Calculated properties

At the HSE level, Ni2Te (Cmcm) shows an electronic density of states near the Fermi level (within about 0.2 eV) of 0.547 states/eV per atom.
Experimentally, MnS (F-43m) at ambient pressure has a volume of 21.95 Å³/atom (diffraction). At the PET-OMat-S (machine-learned potential) level, gamma-manganese(II) sulfide (2 GPa) (remark: not the ground state) shows an average volume per atom of 21.9 Å³ per atom.
In experiments on Cs3TlF6 (I4/mmm), a = 6.79, c = 9.64 Å (diffraction). At the r²SCAN level, Cs3TlF6 (I4/mmm) shows a lattice parameter a of 6.867 angstrom, a unit cell dimension c of 10.34 angstrom, a theoretical density of 4.887 g/cm³ and a mean nearest-neighbour (NN) spacing of 2.390 angstrom.
At the PBEsol+D3 level, Al2CS (I-42d) shows a Hill-averaged shear modulus G_H of 68.70 GPa, a VRH-averaged elastic modulus E of 173.1 GPa, a C11 of 178.9 GPa, a C12 of 87.25 GPa and a C13 of 92.80 GPa.
At the GGA-PBEsol level, fluorite-type americium dioxide (under biaxial strain of +1.5% in the (001) plane) shows a maximum site-projected spin moment of 4.774 μB, an E_strain of 6.906 meV per atom and a mean in-plane stress (negative in compression) of 5.680 GPa.
At the MACE-MPA-0 (machine-learned potential) level, AgVI4 (C2) shows an average volume per atom of 44.6 Å³ per atom.
At the N12 level, Al5NAs2Sb2 (R3m) shows an electronic density of states near the Fermi level (within about 0.2 eV) of 0.140 states/eV per atom.
According to PET-OMAD-S (machine-learned potential), V2Pd (Cmmm) has a transverse elastic wave velocity in the polycrystal of 2.273 km/s and a Debye temperature derived from elastic moduli of 321.6 K.
At the GGA-PBEsol level, Sr2FeAsO6 (I4/m) (AFM, alternating (110) planes) shows a magnetization M of 0.00 μB/atom.
According to MACE-MPA-0 (machine-learned potential), Ba2CdReO6 (Fm-3m) has an aggregate compressional wave velocity V_P of 4.936 km/s, a transverse elastic wave velocity in the polycrystal of 2.579 km/s and a Debye temperature derived from elastic moduli of 346.4 K.
At the HISS level, C4H6N4O3S2 (P-1) (at 2 GPa) (remark: doubtful) shows a reciprocal of the direction-averaged inverse hole effective mass of 6.465 m₀.
According to GGA-PBEsol, IrCo11 (P-62m) has an average volume per atom of 10.7 Å³ per atom.